DFT results

According to PBE0, Li3LaN2 in Ia-3 has an average volume per atom of 13.1 Å^3/atom. At the r²SCAN+rVV10 level, Tl2CuVSe4 in C2/c shows an average volume per atom of 25.8 Å^3/atom. At the HSE06 level, Au17GaAl18S36 in Amm2 shows an average volume per atom of 19.5 Å^3/atom. At the r²SCAN+rVV10 level, Mg2Be2Te3Se in C2 shows an average volume per atom of 25.7 Å^3/atom. At the r²SCAN+U level, Tl8Ru8O27 in C2 shows an average volume per atom of 12.3 Å^3/atom. At the r2SCAN level, CuHgTeBr in Pmma shows an average volume per atom of 28.9 Å^3/atom. According to r2SCAN, MgZn3Te4 in I-42m has an average volume per atom of 29.8 Å^3/atom. According to r²SCAN+rVV10, K12Hg2AsTe5 in R-3m has an average volume per atom of 41.6 Å^3/atom. At the r2SCAN level, Ti2V4C5 in C2/m shows an average volume per atom of 10.1 Å^3/atom. At the r2SCAN level, Hf2ZrC2N in P63/mmc shows an average volume per atom of 12.4 Å^3/atom. According to r2SCAN, Ag9Au17Bi in Imm2 has an average volume per atom of 17.9 Å^3/atom. According to r2SCAN, Zr7C3S6 in P-31m has an average volume per atom of 17.5 Å^3/atom. At the r2SCAN level, T2-molybdenum borosilicide shows an average volume per atom of 12.6 Å^3/atom. Measurements on Mo5SiB2 (I4/mcm) find a volume of 12.47 Å³/atom (diffraction). According to r2SCAN, Li4HgTeO6 in C2 has an average volume per atom of 10.4 Å^3/atom. According to r2SCAN, ScPdB3 in Cmcm has an average volume per atom of 10.0 Å^3/atom. At the r2SCAN level, Zr5Ge2Bi2 in Cmce shows an average volume per atom of 22.1 Å^3/atom.